DFT results

According to GFN1-xTB (tight binding), GeSi2C2 (R3m) (at 6 GPa) has an electronic density of states near the Fermi level (within about 0.2 eV) of 0.220 states/eV per atom.
At the PET-OMAD-S (machine-learned potential) level, Au4InBi (R3) shows a mean atomic volume of 20.1 Å3/atom.
According to PBE0@PBE, InGaAl2N4 (Pm) has a calculated E_gap of 3.20 eV.
At the PET-OMat-S (machine-learned potential) level, W3Cr5 (Cmm2) (remark: without LO-TO splitting) shows a maximum zone-center phonon frequency (no LO-TO splitting) of 302 1/cm.
At the GGA-PBEsol level, SnTiC2 (R-3m) (-2.4% biaxial strain parallel to (0001)) shows a unit-cell edge length a of 3.135 Å, a unit-cell edge length c of 15.77 Å, a ρ of 7.078 g/cm^3, an avg. NN distance rNN of 2.212 Å, a minimum distance from C to its nearest neighbors of 2.187 Å and a first-shell C bond distance (max.) of 2.288 Å.
At the SevenNet-0 (machine-learned potential) level, K2AuTlI6 (P4/mmm) shows a formation enthalpy of -0.82 eV per atom.
According to HSE, a two-dimensional structure of W2S3Se (isotropic in-plane strain of +3%) has a calculated E_gap of 1.81 eV.
At the rigid-ion Morse (force field) level, GeSi2O6 (C222) (+1.6% uniaxial strain parallel to [100]) shows an E_strain of 1.406 meV atom⁻¹ and an axial stress under uniaxial loading (tensile positive) of 1.906 GPa.
At the LDA level, Sn2S2SeTe (P3m1) (remark: doubtful: it includes the strain energy of another functional's geometry) shows a formation enthalpy of -0.12 eV per atom.
According to PET-MAD-S 1.6 (machine-learned potential), HgZnS2 (P3m1) (remark: without LO-TO splitting) has a maximum zone-center phonon frequency (no LO-TO splitting) of 323 1/cm.
At the PET-OMat-S (machine-learned potential) level, Sc3AlN4 (Cmmm) shows a bulk modulus B0 of 206 GPa.
According to GGA-PBEsol, ZrW3N4 (C2/m) (remark: without LO-TO splitting) has a maximum zone-center phonon frequency (no LO-TO splitting) of 646 1/cm.
Experimentally, In (I4/mmm) has a volume of 26.02 Å³/atom (diffraction). At the rSCAN level, In (Pm-3m) shows a mean atomic volume of 28.0 Å3/atom.
When unstrained ZnS (phase not stated) is measured, the electronic permittivity is 5.07 (square of refractive index, labelled sodium D line) and the refractive index is 2.356 (298 K). According to GGA-PBE, 8H-ZnS (P6_3mc) (+3% uniaxial strain parallel to [0001]) has a lowest optical-branch frequency at the BZ center (negative for an imaginary mode) of 33.05 1/cm, a mean electronic dielectric constant ε∞ of 5.969 and a static refractive index n(0) averaged over directions of 2.443.
According to PBEsol+U, Ba3Ti2SnO9 (Cmmm) (remark: doubtful) has a CBM effective mass of 1.43 m_0.
Experimentally, unstrained CaCl2 (Pnnm) has a band gap of 10.5 eV (single crystal, XPS and quantum yield). At the HSE06@PBE level, CaCl2 (Fm-3m) (under +3.38% shear between [110] and [001]) shows a calculated minimum direct band gap of 6.417 eV.
According to GGA-PBE, LaLuAl2O6 (Pmma) (Pmma atomic arrangement with 33% mixed pairs) has a ρ of 7.247 g/cm^3, an avg. NN distance rNN of 1.982 Å, a unit-cell edge length a of 5.297 Å, a lattice parameter b of 7.572 Å and a unit-cell edge length c of 5.300 Å.
At the GGA-PBEsol level, BaPbZr2O6 (Pmm2) (-1.6% uniaxial strain parallel to [001]) shows an E_strain of 2.441 meV atom⁻¹ and an axial stress under uniaxial loading (tensile positive) of -3.442 GPa.
Experiment gives unstrained SiO2 (hexagonal, P3121) a band gap of 8.9 eV (direct). According to r2SCAN+rVV10, SiO2 (P6422) (-1.6% biaxial strain in the (0001) plane) has a calculated E_gap of 6.17 eV.
According to PET-OMat-S (machine-learned potential), RuCo4Si10 (R-3m) (+3% uniaxial strain parallel to [0001]) has a mean atomic volume of 13.4 Å3/atom.
At the GGA-PBE level, cubic HfO2 (Fm-3m) shows a CBM effective mass of 0.84 m_0.
At the GGA-PBEsol level, Ruddlesden-Popper Sr2HfO4 (I4/mmm) (remark: doubtful) shows a lowest optical-branch frequency at the BZ center (negative for an imaginary mode) of 45.94 1/cm.
At the LDA level, La2MnFeO6 (R-3) (remark: not the ground state) shows an electronic density of states near the Fermi level (within about 0.2 eV) of 0.304 states/eV per atom, a spin polarization near the Fermi level of -100 % and a largest single-site spin moment (m_max) of 3.772 μ_B.
According to GGA-PBE, NiAs-type MoN (P63/mmc) (-4.5% uniaxial strain along [1-100]) has an electronic density of states near the Fermi level (within about 0.2 eV) of 0.504 states/eV per atom, a mean Fermi speed of 6.544 10⁵ m/s, an E_strain of 32.56 meV atom⁻¹ and an axial stress under uniaxial loading (tensile positive) of -23.28 GPa.